First-principles data

Within PBEsol, a (010) film of TiW2NbO8 (about 10 Å thick (on the ordered crystal's own axes)) is found to have an electronic DOS in a window of about ±0.2 eV centered on the Fermi energy of 0.583 states/eV per atom.

The (11-20) surface of CaYPt4Sn2 (P-6m2, #187) (11.3 Å film) was studied in PBEsol, where its electronic DOS in a window of about ±0.2 eV centered on the Fermi energy equals 0.530 states/eV per atom.

Within HISS, ordered HfSb0.5As0.25P0.25 (P-3m1, #164) is found to have an electronic DOS in a window of about ±0.2 eV centered on the Fermi energy of 0.172 states/eV per atom.

Within HSE06, the (010) surface of Cu2InSeS2 (Cc, #9) (17.4 Å film) is found to have an electronic DOS in a window of about ±0.2 eV centered on the Fermi energy of 0.410 states/eV per atom.

Within PBEsol, ScAgSn (P-6m2, #187) is found to have an electronic DOS in a window of about ±0.2 eV centered on the Fermi energy of 0.562 states/eV per atom and a mean magnitude of the group velocity on the Fermi surface of 4.680 10⁵ m/s.

Within OFR2, Ba2Ag6In (P-3m1) is found to have an electronic DOS in a window of about ±0.2 eV centered on the Fermi energy of 0.453 states/eV per atom.

The (10-10) surface of TaCrAlC (P6_3mc, #186) (5.1 Å film) was studied in r2SCAN, where its electronic DOS in a window of about ±0.2 eV centered on the Fermi energy equals 0.438 states/eV per atom.

rock-salt neptunium antimonide was studied in PBEsol, where its electronic DOS in a window of about ±0.2 eV centered on the Fermi energy equals 4.192 states/eV per atom, its mean magnitude of the group velocity on the Fermi surface equals 0.655 10⁵ m/s, its spin polarisation in the vicinity of the Fermi level equals 96.49 % and its highest spin moment of any atom equals 3.600 μ_B. When it is measured, the ordered moment is 2.5 μB (polycrystal, for Np).

The (11-20) surface of ZrAuIn (P6_3/mmc, #194) (4.8 Å film) was studied in BLYP, where its electronic DOS in a window of about ±0.2 eV centered on the Fermi energy equals 1.085 states/eV per atom.

Within PBEsol, Ca3Co4Ga2 (C2/m) is found to have an electronic DOS in a window of about ±0.2 eV centered on the Fermi energy of 0.569 states/eV per atom, a spin polarisation in the vicinity of the Fermi level of -8.73 %, a G_Hill of 30.50 GPa, a Hill-averaged Young's modulus of 80.68 GPa, a highest spin moment of any atom of 1.138 μ_B and a polycrystalline Poisson's ratio ν (Hill average) of 0.323.

Within optB88-vdW, a film, in (10-10) orientation, of TiV2 (about 13 Å thick) is found to have an electronic DOS in a window of about ±0.2 eV centered on the Fermi energy of 1.588 states/eV per atom.

MgCu5 (C2/m, #12) was studied in r²SCAN+rVV10, where its electronic DOS in a window of about ±0.2 eV centered on the Fermi energy equals 0.303 states/eV per atom.

Within r²SCAN+SOC, TaMo (Pmmm, #47) is found to have an electronic DOS in a window of about ±0.2 eV centered on the Fermi energy of 0.617 states/eV per atom.

Within PBEsol, PdNiCu4 (P4/mmm, #123) is found to have an electronic DOS in a window of about ±0.2 eV centered on the Fermi energy of 0.482 states/eV per atom, a G_Hill of 53.68 GPa, a Hill-averaged Young's modulus of 146.7 GPa, an elastic tensor component C11 of 255.2 GPa, an elastic tensor component C12 of 124.3 GPa and an elastic tensor component C13 of 176.2 GPa.

The (110) surface of WRuGe2 (Fm-3m, #225) (6.5 Å film) was studied in PBEsol, where its electronic DOS in a window of about ±0.2 eV centered on the Fermi energy equals 0.936 states/eV per atom.

Within GAM, the (100) surface of Nb5In2 (C2/m, #12) (9.9 Å film) is found to have an electronic DOS in a window of about ±0.2 eV centered on the Fermi energy of 0.851 states/eV per atom.